## 15R-SiC (R3m)
r2SCAN meta-GGA results
mean electronic relative permittivity: 6.612
long-wavelength refractive index (mean over directions): 2.571
birefringence (extraordinary less ordinary index): 0.043
experiment: electronic permittivity 6.52 (15R, in the basal plane, 300 K), refractive index 2.65 (15R, in the basal plane); SiC (15-layer polytype, R3m): size of the birefringence 0.0474 (doped, at 584 nm, interference fringes in a prism)

## magnesium cadmium zinc sulfide (Mg2CdZn2S5) (Imm2)
MACE-MPA-0 (machine-learned potential) results
formation energy: -1.01 eV per atom

## indium gallium sulfide (InGaS3) (C2/m)
WC results
computed band gap: 0.25 eV
experiment: InGaS3 (P61): band gap 2.73 eV (imaging spectroscopic ellipsometry)

## magnesium sulfide (MgS) (P6_3mc), +3% biaxial strain in the (0001) plane
GGA-PBEsol results
hole mass (harmonic mean over directions): 0.646 m_e
energy relative to the unstrained cell: 12.09 meV/atom
mean in-plane stress, positive in tension: 2.808 GPa

## barium bismuth tantalum oxide (Ba2BiTaO6) (Pmm2), +4.5% biaxial strain in the (001) plane, other dimensions held
GGA-PBE results
energy relative to the unstrained cell: 28.32 meV/atom
mean in-plane stress, positive in tension: 5.019 GPa

## intermetallic Co9PtNi2 (P4/mmm), +4.5% biaxial strain in the (001) plane
GGA-PBEsol results
magnetic moment: 1.38 μB per atom

## bismuth ruthenium oxide (BiRuO3) (R3c)
SevenNet-l3i5 (machine-learned potential) results
formation energy: -0.93 eV per atom

## breithauptite (nickel antimonide)
AM05 results
computed band gap: 0.00 eV

## Cr1 Nb1 O6 Pb1 Sr1 (F-43m), -1.5% biaxial strain in the (001) plane
GGA-PBE results
computed band gap: 0.56 eV

## KF (Fm-3m), -1% uniaxial strain along [001]
GGA-PBEsol results
electron effective mass: 0.54 electron masses

## F1 Ga1 Mn1 O5 Sr2 (Pmmm), +3% shear strain between [100] and [001]
GGA-PBEsol results
remark: not the ground state
mean distance to the nearest neighbour: 2.039 Å
shortest distance from Sr to its first shell of neighbours: 2.590 Å
longest distance from Sr to its first shell of neighbours: 2.821 Å

## Sc3InN4 (P-43m)
PBEsol0 results
computed smallest direct gap: 4.019 eV

## intermetallic MnFe6Co (P4/mmm), -1% biaxial strain in the (001) plane
GGA-PBE results
magnetic moment: 2.03 μB per atom

## WO3 (P-421m), +2.4% biaxial strain in the (001) plane, other dimensions held
GGA-PBE results
remark: doubtful
hole mass (harmonic mean over directions): 2.013 m_e

## MoReTe4 (Cm)
GGA-PBEsol results
remark: doubtful: it includes the strain energy of another functional's geometry
formation energy: -0.02 eV per atom

## Cd3 Hg1 Se2 Te2 (Pmm2), -3% biaxial strain in the (001) plane, other dimensions held
SCAN results
computed smallest direct gap: 0.421 eV

## palladium nickel silicide (PdNi3Si4) (Pm), +1.5% biaxial strain in the (001) plane
GFN1-xTB (tight binding) results
remark: doubtful: it relaxed to a cell whose proportions differ from the given one's by over 8%
volume: 14.5 Å³ per atom

## cubic strontium titanate (Pm-3m)
GGA-PBEsol results
density: 5.141 g/cm³
mean distance to the nearest neighbour: 2.111 Å
lattice constant a: 3.899 Å
mean distance from the Sr site to its 12 nearest neighbours: 2.757 Å
experiment: density 5.13 g/cm³ (isometric, single crystal), a = 3.905 Å (perovskite, 298 K)

## B1 Be2 F2 K1 O3 (R-3c)
revTPSS results
computed band gap: 6.57 eV
experiment: B1 Be2 F2 K1 O3 (R32): optical gap 8.45 eV (UV absorption edge)

## strontium cobalt manganese oxide (Sr2CoMnO5) (P4/mmm), +1.2% uniaxial strain along [001]
GGA-PBE results
density of states within about 0.2 eV of the Fermi level: 0.664 states/eV per atom
spin polarisation near the Fermi level: -77.16 %
largest spin moment on one atom: 2.957 μB
energy relative to the unstrained cell: 1.072 meV/atom
uniaxial stress, positive in tension: 2.342 GPa

## Ta3Co8Al (C2/m), at 1.5 GPa
GGA-PBE results
volume: 12.2 Å³ per atom

## hafnium nitride (HfN) (P6_3/mmc), started as NiAs type
r2SCAN+rVV10 results
remark: doubtful: it includes the strain energy of another functional's geometry
formation energy: -1.70 eV per atom
experiment: HfN (cubic, Fm-3m): formation enthalpy -88.24 kcal/mol, or -1.913 eV/atom

## germanium nitride (Ge3N4) (P31c)
GGA-PBE results
volume: 12.8 Å³ per atom

## intermetallic Ag3Al (I4/mmm)
GGA-PBEsol results
volume: 16.2 Å³ per atom